Computed values

Q: What does r2SCAN with independent particles and HSE06's gap give for MgGaO(BO3) [Pnma] (gap: HSE06, wavelength: 589, thickness: 500)?
A: The variation of the optical absorption onset with polarisation is 1.13 eV, the absorption coefficient at 589 nm is 0.00 per μm, the theoretical maximum solar cell efficiency for a film 500 nm thick is 0.0 %, the independent-particle electronic dielectric constant is 3.00 and the Abbe number is 65.1.

Q: What does r²SCAN give for the (001) surface of Li2BaMg10 [Fmmm]?
A: The surface energy is 0.70 J m⁻².

Task: estimate the DFT-LDA result for NaCoAs [P4/nmm].
Answer: volume 16.2 Å^3/atom

Q: What does r²SCAN give for CuAlBr4 [P-42c, No. 112]?
A: The ρ is 3.87 g/cm³, the energy above the convex hull of competing phases is -28 meV atom⁻¹ and the cohesive energy of the solid is 3.12 eV/atom.

Task: estimate the r²SCAN result for hexagonal TaB2.
Answer: spectral bandwidth of optical hyperbolicity 0.00 eV, chroma in the L*a*b* color space 1, L* 86, a* 1, b* color value (+ yellow, − blue) 0.2 and principal plasma energy ratio ħω_p,mid/ħω_p,max 0.96

Q: What does r2SCAN+rVV10 give for a (100)-oriented Be2Sn2As3P surface [C2, No. 5]?
A: The surface energy is 1.08 J m⁻².

Task: estimate the r2SCAN+rVV10 result for BeZnGe2As4 [I-42m, No. 121].
Answer: mean linear thermal expansion coefficient at 300 K within the full quasi-harmonic approximation (r2SCAN) 6.9 ppm/°C and absolute ratio of negative- to positive-Grüneisen mode contributions to thermal expansion at 300 K, calculated with r²SCAN 3 %

Task: estimate the r²SCAN result for Sc6ZrS8 [Fm-3m, No. 225].
Answer: magnetization M 0.00 Bohr magnetons per atom

Q: What does r²SCAN give for the (11-20) surface of Fe2Co2Ge [R-3m]?
A: The WF is 4.72 eV.

Task: estimate the derived from AMSET without the carriers' screening of phonons (r2SCAN's bands fitted to HSE06's, with spin-orbit coupling), and from the phonons' Boltzmann equation (r2SCAN+rVV10) result for La3AgSnSe7 [P63].
Answer: figure of merit zT at 900 K and optimal electron doping, with κl scaled from its 300 K value 0.6

Q: What does r2SCAN, for the best-conducting or the mean polarisation give for Pt2MnSi [Pmmm, No. 47] (remark: above a zero of ε1 at 4.69 eV that is too damped to count)?
A: The lowest plasmon energy for the electric field along the most conductive direction or averaged over directions is 18.75 eV.

Task: estimate the r²SCAN result for Sr2NiMoO6 [I4/m, No. 87].
Answer: K0 154 GPa

Q: What does r²SCAN give for InO(OH) [Pmn21, No. 31]?
A: The K0 is 133 GPa.

Measurements on ZnTe (P63mc) find a volume of 27.59 Å³/atom (diffraction).
Task: estimate the r2SCAN+rVV10 result for wurtzite ZnTe [P63mc].
Answer: volume 28.2 Å^3/atom

Q: What does derived from AMSET without the carriers' screening of phonons (r2SCAN's bands fitted to HSE06's, with spin-orbit coupling), and from the phonons' Boltzmann equation (r2SCAN+rVV10) give for CaBi2Se4 [R-3m, No. 166]?
A: The figure of merit zT at 900 K and optimal electron doping, with κl scaled from its 300 K value is 0.246.

Q: What does r²SCAN give for ZnInPSe [R3m]?
A: The K0 is 65 GPa.

Q: What does r²SCAN give for HfTa6Mo5 [Immm, No. 71]?
A: The formation energy from the elements is -0.12 eV/atom.

Q: What does r2SCAN, for the best-conducting or the mean polarisation give for Ca2Ni7 [R-3m, No. 166]?
A: The lowest plasmon energy for the electric field along the most conductive direction or averaged over directions is 9.30 eV.

Q: What does r2SCAN+rVV10 give for Ba2Mg2Sb3 [C2/m, No. 12]?
A: The volume is 34.0 Å^3/atom.

Task: estimate the r²SCAN result for ScTaC [P-3m1].
Answer: magnetization M 0.00 Bohr magnetons per atom

In the lab, Cu3SbSe3 (Pnma) shows an optical gap of 0.95 eV (roughly, from a Tauc plot for an indirect gap, at room temperature, by optical absorption, on a powder).
Task: estimate the DD-RSH-CAM with spin-orbit coupling result for Cu3SbSe3 [P212121].
Answer: calculated energy band gap 1.55 eV

Task: estimate the HSE result for BaCaZr2O6 [I4mm, No. 107].
Answer: formation energy from the elements -3.35 eV/atom

Q: What does r²SCAN give for Ag2CdSiTeSe3 [Cm, No. 8]?
A: The formation energy from the elements is -0.38 eV/atom.

Task: estimate the r²SCAN result for Cu3BS4 [I-42m, No. 121].
Answer: magnetization M 0.00 Bohr magnetons per atom